GGA-PBE gives the (100) face of MnP-type WP (5.7 Å thick film) a work function of 5.05 eV. LDA predicts that the (010) face of NiSb2 (nickel antimonide) (space group Pnnm, orthorhombic) (12.7 Å thick film) has a work function of 4.71 eV. GGA-PBEsol gives Al substituting for Ge (next to 2 Se and 1 Te) in a sheet of Ge4Se3Te (1 in 16) (remark: doubtful) a work function of 3.91 eV. GGA-PBE gives the (100) face of WVO4 (tungsten vanadium oxide) (space group Cmmm, orthorhombic) (6.6 Å thick film) a work function of 4.61 eV. GGA-PBE predicts that the (100) face of PdPtGe2 (palladium platinum germanide) (space group Pmn21, orthorhombic) (7.3 Å thick film) has a work function of 4.62 eV. WC gives the (10-10) face of HfTa2C3 (hafnium tantalum carbide) (space group P-3m1, trigonal) (8.3 Å thick film) a work function of 4.25 eV. LDA predicts that the (110) face of beta-brass (ZnCu) (space group Pm-3m, cubic) (12.5 Å thick film) has a work function of 4.73 eV. GGA-PBE predicts that the (11-20) face of Ta2CSe (space group P-6m2, hexagonal) (4.8 Å thick film) has a work function of 3.97 eV. GGA-PBEsol predicts that the (100) surface of SbSe3 (space group P4/mmm) (11.6 Å film) has a work function of 4.79 eV. GGA-PBEsol gives a neutral Hf vacancy in a sheet of HfZrSe4 (36-atom cell) a work function of 6.00 eV. r²SCAN gives the (101) face of ThCr2Si2-type Co2LaP2 (space group I4/mmm, tetragonal) (7.1 Å thick film) a work function of 4.19 eV. r²SCAN gives the (100) face of PtPdSi2 (platinum palladium silicide) (space group Pmn21, orthorhombic) (3.6 Å thick film) a work function of 5.04 eV. r²SCAN gives a (110) film of TaNi2 (about 11 Å thick, with Fe for the outermost Ni) a work function of 5.03 eV. rev-vdW-DF2 predicts that a 2D form of PtHfS2Te2 (space group Pm, monoclinic) (2-layer slab) (remark: doubtful) has a work function of 5.51 eV. r²SCAN predicts that the (0001) face of C40 TaSi2 (space group P6422, hexagonal) (10.9 Å thick film) has a work function of 4.17 eV. When TaSi2 (P6422) is measured, the work function is 4.75 eV. LDA predicts that a sheet of HfTiS2Se2 (remark: doubtful) has a work function of 5.72 eV. GGA-PBE predicts that the (010) surface of PtNiSi2 (space group Pmn21) (10.8 Å film) has a work function of 4.86 eV. PBEsol+D3(BJ) predicts that the (110) face of ordered CuIn0.5Al1.5 (space group Fmm2, orthorhombic) (8.6 Å thick film) has a work function of 4.27 eV. GGA-PBEsol gives a thin film exposing the (10-10) face of PtTe (platinum telluride) (≈7 Å thick, Te → Se substitution at the outermost Te sites) a work function of 5.21 eV. LDA predicts that the (110) face of Co-Al compound CoAl3 (space group P4/mmm, tetragonal) (5.8 Å thick film) has a work function of 4.63 eV. r²SCAN gives the (100) surface of AlCu (space group C2/m) (11.3 Å film) a work function of 4.67 eV. WC predicts that P substituting for S (1-fold site) in a sheet of Bi2OS2 (12.5% P) (remark: doubtful) has a work function of 5.21 eV. r²SCAN gives a thin film exposing the (11-20) face of NiCoGeSi3 (≈8 Å thick, Co → Ir substitution at the outermost Co sites) a work function of 5.03 eV. revPBE predicts that a thin film exposing the (111) face of Ni-Fe compound Ni3Fe (≈8 Å thick, Ni → Pd substitution at the outermost Ni sites) (remark: doubtful) has a work function of 4.92 eV.